Simulation summary

Task: estimate the r2SCAN result for KCeS2 (R-3m).
Answer: computed maximum gap around the Fermi energy 2.154 eV and computed HOMO-LUMO energy gap ΔEHL 0.564 eV

Q: What does r2SCAN+D3(BJ) give for a neutral Rb-on-K antisite in RbKMgH4 (I4mm) (63-atom simulation cell)?
A: The computed maximum gap around the Fermi energy is 3.945 eV and the computed HOMO-LUMO energy gap ΔEHL is 3.945 eV.

Task: estimate the HSE06 result for Cd1 S3 Te1 Zn3 (R3m, no. 160).
Answer: computed maximum gap around the Fermi energy 1.974 eV and computed HOMO-LUMO energy gap ΔEHL 1.974 eV

Q: What does DD-r2SCANH give for the point defect V_Te⁰ (site 3 of 5) in Cd4 Mg2 Se1 Te5 (Pmm2, no. 25) (24-atom host supercell)?
A: The computed maximum gap around the Fermi energy is 2.061 eV and the computed HOMO-LUMO energy gap ΔEHL is 2.061 eV.

Task: estimate the SCAN+rVV10 result for S substituting for O in BeO (F-43m) (1 in 27).
Answer: computed maximum gap around the Fermi energy 6.212 eV and computed HOMO-LUMO energy gap ΔEHL 6.212 eV
Measurements on undoped BeO (wurtzite, P63mc) find a band gap of 10.6 eV.

Q: What does B3PW91 give for Mn substituting for Al (6-fold site) in sillimanite (Al2SiO5) (Pnma) (1 in 8)?
A: The computed maximum gap around the Fermi energy is 3.380 eV, the computed HOMO-LUMO energy gap ΔEHL is 3.380 eV, the net spin magnetisation per cell is 4 μB and the maximum atom-resolved spin moment is 3.739 μB.
In the lab, undoped Al2SiO5 (Pnma) shows a band gap of 9.1 eV (single crystal, XPS valence edge plus core-level electron energy loss onset).

Task: estimate the PBEsol result for the point defect F_O (4-fold site) in calcium titanium trioxide (Imma, no. 74) (1 of 24 replaced).
Answer: computed maximum gap around the Fermi energy 2.450 eV and computed HOMO-LUMO energy gap ΔEHL 0.000 eV
In the lab, undoped CaTiO3 (Pnma) shows a band gap of 3.3 eV (powder, diffuse reflectance).

Q: What does HSE06 give for Sr substituting for Ca in BaCaZnP2 (Cmc21) (1 in 12)?
A: The computed maximum gap around the Fermi energy is 1.324 eV and the computed HOMO-LUMO energy gap ΔEHL is 1.324 eV.

Q: What does HSE06 give for the point defect Co_Ni in C2 Cd1 Ni1 O6 (R3̄, no. 148) (1 of 7 replaced)?
A: The computed maximum gap around the Fermi energy is 4.921 eV, the computed HOMO-LUMO energy gap ΔEHL is 4.921 eV, the net spin magnetisation per cell is 15 μB and the maximum atom-resolved spin moment is 2.717 μB.

Q: What does r2SCAN give for the point defect As_S (next to 2 Mo and 1 W) in Mo3 S4 Se4 W1 (Imm2, no. 44) (12.5% As doping) (remark: doubtful: the moment doesn't fit the electron count, so bands are partly filled on this k-mesh)?
A: The computed maximum gap around the Fermi energy is 0.641 eV and the computed HOMO-LUMO energy gap ΔEHL is 0.000 eV.

Task: estimate the PBEsol result for the point defect Li_Mg in La2 Mg1 O6 Si1 (I4/m, no. 87) (1 of 4 replaced) (remark: doubtful: the moment doesn't fit the electron count, so bands are partly filled on this k-mesh).
Answer: computed maximum gap around the Fermi energy 3.446 eV and computed HOMO-LUMO energy gap ΔEHL 0.000 eV

Q: What does HSE06 give for the point defect Sn_Ta in monoclinic lanthanum orthotantalate (P2₁/c, no. 14) (12.5% Sn doping)?
A: The computed maximum gap around the Fermi energy is 3.243 eV, the computed HOMO-LUMO energy gap ΔEHL is 1.946 eV, the net spin magnetisation per cell is 1 μB and the maximum atom-resolved spin moment is 0.524 μB.